Formula, Symmetry, System, measured, Method, Remark, Result
β-aluminum titanate, -, "Li_Al defect, 1/12 substitution", -, r2SCAN, "doubtful: the moment doesn't fit the electron count, so bands are partly filled on this k-mesh", net magnetic moment of the simulation cell (spin only) 1.889 μB; largest local spin magnetic moment μ_spin 0.616 μB
C1 N1 Nb1 Ta1, #156, -, -, HSE06, -, density of states N(E) averaged over approximately EF ± 0.4 eV 0.305 states/eV per atom
Ge6 S3 Se1 Te2, #1, -, -, HSE06, -, calculated max. energy gap near EF 0.413 eV; calculated E_gap (HOMO-LUMO) 0.413 eV
calcium magnesium copper arsenide (Ca2MgCu3As4), #115, "Ni_Cu defect (4-fold site), 1/12 substitution", -, PBEsol, -, density of states N(E) averaged over approximately EF ± 0.4 eV 0.201 states/eV per atom
SiTe, -, sheet, -, r2SCAN, -, ionization energy 4.7 eV
intermetallic TiNbMnRu, #216, -, -, LDA, -, calculated Eg 0.0 eV
Ca2 Ge3 Pd4 Si1, #115, "Ge_Ca⁰ defect, simulation box of 30 atoms", -, r2SCAN, -, density of states N(E) averaged over approximately EF ± 0.4 eV 0.425 states/eV per atom
Ba6 S5 Te1, #12, "V_S⁰ defect (site 3 of 3), 36-atom cell, chemical potentials of the pure elements", -, r2SCAN+D3(BJ), doubtful, E_form 5.2 eV
α-TeO2, P41212, "Pd substituting for Te, 1 in 8", "TeO2 (P41212): optical gap = 3.69 eV (from a Tauc plot for an indirect gap, at room temperature, by diffuse reflectance, on a powder)", PBEsol, -, calculated max. energy gap near EF 1.275 eV; calculated E_gap (HOMO-LUMO) 0.685 eV
Ti3Ru4Al, I4/mmm, "(100) surface, 10.7 Å film", -, PBEsol, -, density of states N(E) averaged over approximately EF ± 0.2 eV 0.608 states/eV per atom
intermetallic BaSrPt2Pb6, #38, -, -, HSE06, -, density of states N(E) averaged over approximately EF ± 0.4 eV 0.344 states/eV per atom
titanium iridium boride (Ti2Ir6B), #123, "Pd_Ir defect (13-fold site), 1/24 substitution", -, PBEsol, -, density of states N(E) averaged over approximately EF ± 0.4 eV 0.386 states/eV per atom
PbS2, -, "(010) film, about 10 Å thick, with Mn for the outermost Pb", -, PBEsol, -, density of states N(E) averaged over approximately EF ± 0.2 eV 0.215 states/eV per atom; largest local spin magnetic moment μ_spin 4.238 μB
intermetallic LaCu6In6, #12, -, -, r2SCAN, -, unit-cell parameter a 10.70 Å; b-axis lattice constant 9.335 Å; c-axis length 5.425 Å
As2 Ga5 P3, #44, "(010) surface plane, t_film = 9.8 Å", -, LDA, -, ionization energy 5.3 eV
BeSiSb2, I-42d, "(110) surface, 12.3 Å film", -, TASK, -, ionization energy 4.8 eV
C1 Ge1 Si2, #12, "(010) surface plane, t_film = 7.0 Å", -, PBEsol, -, surface energy γ 0.8 J m⁻²
AgNi5Te8, I-4m2, "neutral Ni vacancy (4-fold site), 28-atom cell", -, r2SCAN, -, density of states N(E) averaged over approximately EF ± 0.4 eV 0.594 states/eV per atom
hafnium zirconium carbide (Hf2ZrC3), #12, "V_Zr⁰ defect, simulation box of 24 atoms", -, r2SCAN, -, average displacement of first-nearest-neighbor atoms away from the defect site 0.096 Å; greatest distance moved by any host atom 0.102 Å
enargite-type copper selenophosphate, -, "Ni_P defect, 1/4 substitution", -, r2SCAN, -, "unit-cell parameter a 7.672 Å; b-axis lattice constant 6.637 Å; c-axis length 6.373 Å; doped-site bond distance d_avg, averaged over the 4 nearest neighbours 2.277 Å; change in average atomic volume -0.561 %"
Pb8 S4 Se3 Te1, #2, "V_Pb⁰ defect (site 3 of 4), 32-atom cell, chemical potentials of the pure elements", -, HSE06, doubtful: it includes the strain energy of another functional's geometry, E_form 2.7 eV
cerium iridium germanide (CeIrGe3), #107, "(100) surface plane, t_film = 8.7 Å", -, PBEsol, -, average nearest-neighbor distance ⟨dNN⟩ 2.547 Å; film thickness t from the outermost nuclear positions 7.005 Å; smallest interatomic separation 2.365 Å
C1 Cl1 O2 Pb1, #12, "(110) surface plane, t_film = 16.6 Å", -, HSE06, -, calculated Eg 4.5 eV
C1 Ge3 Sn4, #8, -, -, PBEsol, -, volume 25 Å³/atom
hafnium tungsten iridium oxide (Hf2WIrO8), #35, "(010) surface plane, t_film = 10.2 Å", -, HSE06, -, calculated Eg 0.0 eV
intermetallic HfTaNb, #107, -, -, r2SCAN-L, doubtful: it includes the strain energy of another functional's geometry, heat of formation 0.1 eV per atom
intermetallic TiMo2Ga2, #127, "(100) surface plane, t_film = 16.7 Å", -, MACE-MPA-0 (machine-learned potential), -, surface energy γ 2.4 J m⁻²
N1 Si1 Zr3, #63, "(100) surface plane, t_film = 5.1 Å", -, HSEsol, -, density of states N(E) averaged over approximately EF ± 0.2 eV 0.522 states/eV per atom
titanium trisulfide, #63, "nanosheet, number of layers: 3", -, rVV10, doubtful: the gap is so narrow that the bands may be inverted, electron effective mass m* 0.66 m_0
iridium tetrafluoride, #43, "(010) surface plane, t_film = 9.5 Å", -, r2SCAN, -, E_vac − E_CBM 7.1 eV
intermetallic Ag8Sn, #139, -, -, PBEsol, -, volume 17 Å³/atom
intermetallic SrAuZn2Sn, #107, "(100) surface plane, t_film = 4.4 Å", -, HSE06, doubtful: it includes the strain energy of another functional's geometry, surface energy γ 0.8 J m⁻²